DFT results

Crystal	Space group	Case	Functional	Remark	Result	experiment
tetragonal Nb-W-Mo compound NbW5Mo2	I4/mmm, no. 139	Ti replacing Nb, sublattice concentration 1/4	optPBE-vdW	-	electronic DOS in a window of about ±0.4 eV centered on the Fermi energy 0.460 states/eV per atom	-
orthorhombic barium lead selenide (BaPb4Se5)	Immm, no. 71	-	DFT-PBEsol	-	bulk modulus B_0 50 GPa	-
(10-10)-oriented hexagonal Fe3Ge surface	-	t_film = 8.8 Å	DFT-HSE06	doubtful: it includes the strain energy of another functional's geometry	specific surface energy 1.34 J/m2	-
cubic Ti-Pt-Sn compound Ti6PtSn	Pm-3, no. 200	Au replacing Pt, sublattice concentration 1/4	DFT-r2SCAN	-	electronic DOS in a window of about ±0.4 eV centered on the Fermi energy 1.045 states/eV per atom	-
monoclinic Fe-Co-Pt compound Fe2Co3Pt4	C2/m, no. 12	-	DFT-r2SCAN	-	volume per atom 13.4 Å3/atom	-
L12 Pt3Fe	Pm-3m, no. 221	-	DFT-PBEsol	-	volume per atom 14.3 Å3/atom	volume 14.42 Å³/atom (diffraction)
(100)-oriented monoclinic Ga2Ag2SSe3 surface	C2, no. 5	t_film = 10.9 Å	GAM	-	electron affinity χ 4.53 eV	-
Mg13Mn	C2/m	-	DFT-r2SCAN	not the ground state	net spin moment 0.25 μ_B/atom	-
(001)-oriented monoclinic In-Ga-Sn compound In6GaSn2 surface	C2/m, no. 12	t_film = 10.1 Å	DFT (LDA)	doubtful	work function φ 4.04 eV	-
monoclinic Ga5PAs2Sb2	Cm, no. 8	-	DFT-r2SCAN	-	volume per atom 24.5 Å3/atom	-
tetragonal La-Pt-Ga compound LaPtGa3	I4mm, no. 107	-	MACE-MPA-0 (machine-learned potential)	-	volume per atom 20.5 Å3/atom	-
Mg6STeSe4	C2/m	-	DFT-HSE06	-	ΔE_f -1.33 eV per atom	-
(010)-oriented orthorhombic W-Mo compound W3Mo2 surface	Fmmm, no. 69	t_film = 8.9 Å	DFT (LDA)	doubtful	electronic DOS in a window of about ±0.2 eV centered on the Fermi energy 0.861 states/eV per atom	-
monoclinic Sr-Pd-Zn compound Sr2PdZn5	P2_1/m, no. 11	Cu replacing Zn (3-fold site), sublattice concentration 1/20	DFT-HSE06	-	substitution energy E_sub 0.40 eV	-
(001)-oriented tetragonal Pd-Cu compound PdCu2 surface	I4/mmm, no. 139	t_film = 8.9 Å	DFT-r2SCAN	-	specific surface energy 1.85 J/m2	-
monoclinic SnHg2GeAs2P2	C2, no. 5	-	MACE-MPA-0+D3(BJ) (machine-learned potential)	-	ΔE_f 0.07 eV per atom	-
orthorhombic Ru-Cu-Al compound RuCu3Al8	C222, no. 21	neutral vacant Al site (next to 11 Al and 4 Cu), calculated in a cell of 36 atoms	DFT-r2SCAN	-	average nearest-neighbor outward relaxation at the defect site -0.007 Å; maximum host-atom displacement 0.124 Å	-
orthorhombic MnTe2 (manganese ditelluride)	Cmcm, no. 63	neutral interstitial Te, 24-atom simulation cell, Mn-rich chemical potentials	PET-OMat-S (machine-learned potential)	doubtful: it includes the strain energy of another functional's geometry	defect formation energy 2.14 eV	-
Ca4GeTe3S2	P1	-	TASK	-	hole effective mass (harmonic mean over directions) 0.710 m_0	-
trigonal platinum silver telluride (Pt2AgTe3)	P-3m1, no. 164	neutral vacant Te site, calculated in a cell of 36 atoms	EV93	doubtful: the average over energy may be far from the value at the Fermi level itself, and can even change the other way	electronic DOS in a window of about ±0.4 eV centered on the Fermi energy 0.266 states/eV per atom	-
cubic beryllium zinc sulfide (BeZn3S4)	P-43m, no. 215	Ga replacing Zn, sublattice concentration 1/12	r2SCAN+rVV10	-	substitution energy E_sub 2.07 eV	-
tetragonal Fe-Ga-Al compound FeGaAl	I4mm, no. 107	neutral Al on the Fe site, vs. pure elements, 27 atoms/cell	mBEEF	doubtful: it includes the strain energy of another functional's geometry	defect formation energy 1.81 eV	-
α′-Ag3In	Pm-3m	V substituting for Ag, 1 in 24	r2SCAN+D3(BJ)	doubtful	substitution energy E_sub 0.81 eV	-
monoclinic cesium sodium lithium arsenide (Cs2NaLi3As2)	Pm, no. 6	Sr replacing Na, sublattice concentration 1/4	SevenNet-0 (machine-learned potential)	-	substitution energy E_sub -0.48 eV	-